Calculated properties

Measurements on unstrained YN (Fm-3m) find a smallest direct gap of 1.45 eV (powder, optical absorption edge). Within QSGW, rocksalt yttrium(III) nitride ((110) in-plane biaxial strain of -1.6%) is found to have a calculated E_g (direct) of 1.677 eV.

Within DFT (r2SCAN), Cu2ZnO4 [I41/a, No. 88] ((001) in-plane biaxial strain of +1.2%) is found to have a calculated E_g (direct) of 0.771 eV.

LiLa2NbO6 [P21/c] was studied in hybrid DFT (HSE06), where its calculated E_g (direct) equals 5.171 eV.

Within r2SCANh, LiH3O2 [C2/m, No. 12] ((001) in-plane biaxial strain of +0.75%) is found to have a calculated E_g (direct) of 6.668 eV.